Calculated properties

B2 CoGa, -0.8% [111] uniaxial strain; PBEsol; volume per atom 12 Å³ per atom [observed: unstrained CoGa (Pm-3m): volume = 11.98 Å³/atom (diffraction)]
rock-salt lanthanum phosphide (Fm$\bar{3}$m, #225), +2.4% (001) biaxial strain; PBE0 (remark: doubtful: the step to a band edge, which was taken from another method's bands, may not hold here); computed band gap 0.8 eV
EuSn3 (P4/mmm); LDA; magnetization M 0.0 μ_B/atom
ruthenium tetroxide (C2/c, #15), at p = 4 GPa; rev-vdW-DF2; volume per atom 13 Å³ per atom
Al2 Co1 Ni1 (Cmmm, #65), +1% (001) biaxial strain; PET-OMat-S (machine-learned potential); strain energy per atom 1.333 meV/atom; half-trace of the in-plane stress tensor (compression negative) 1.862 GPa
Co1 O5 Sc1 Sr2 (Ima2, #46); PBE+U; maximum site-projected spin moment 2.920 Bohr magnetons
Cu2O (Pn-3m), +1% biaxial strain in the (111) plane; PBE0; computed smallest valence-to-conduction band gap at the same k-point 2.712 eV [observed: unstrained Cu2O (cuprite, simple cubic, Pn-3m): band gap = 2.12 eV (300 K, time-resolved two-photon photoemission)]
tantalum diarsenide (I4/mmm, #139); r2SCAN+rVV10; D(E) averaged from about 0.2 eV below to about 0.2 eV above E$_F$ 0.419 states/eV per atom
C3 Si2 (R3m, #160); PET-OMat-S (machine-learned potential); volume per atom 10 Å³ per atom
Ni2 Sb1 V1 (Fm$\bar{3}$m, #225); PET-OMat-S (machine-learned potential); formation energy 0.0 eV atom⁻¹
Ge3 V5 (I4/mcm, #140); PET-OMAD-S (machine-learned potential); volume per atom 13 Å³ per atom [observed: Ge3 V5 (P63/mcm): volume = 14.23 Å³/atom (diffraction)]
hcp cobalt; PBE; a-axis lattice constant 2.491 Å; unit cell dimension c 4.031 Å; D$_{calc}$ 9.032 g cm⁻³; average nearest-neighbour interatomic distance 2.476 Å; d$_{min}$(Co–first shell) 2.476 Å; maximum first-shell bond length around cobalt 2.491 Å [observed: a = 2.507, c = 4.069 Å (hcp, 298 K), density = 8.8 g/cm³ (hexagonal, 293 K)]
Ga4 Na9 (Cmcm, #63), -3% (001) biaxial strain; r2SCAN+D4; D(E) averaged from about 0.4 eV below to about 0.4 eV above E$_F$ 0.407 states/eV per atom
Cl3 Rb1 V1 (P6$_3$/mmc, #194), +2.25% (0001) biaxial strain; MACE-MPA-0 (machine-learned potential) (remark: without LO-TO splitting); maximum zone-center phonon frequency (no LO-TO splitting) 252 1/cm
Cu2 Ge1 Pb1 Se4 (I$\bar{4}$, #82); PBE; volume per atom 26 Å³ per atom
O8 Ti3 Zr1 (C222, #21), -1.2% (100) biaxial strain; PBEsol; strain energy per atom 2.399 meV/atom; half-trace of the in-plane stress tensor (compression negative) -2.455 GPa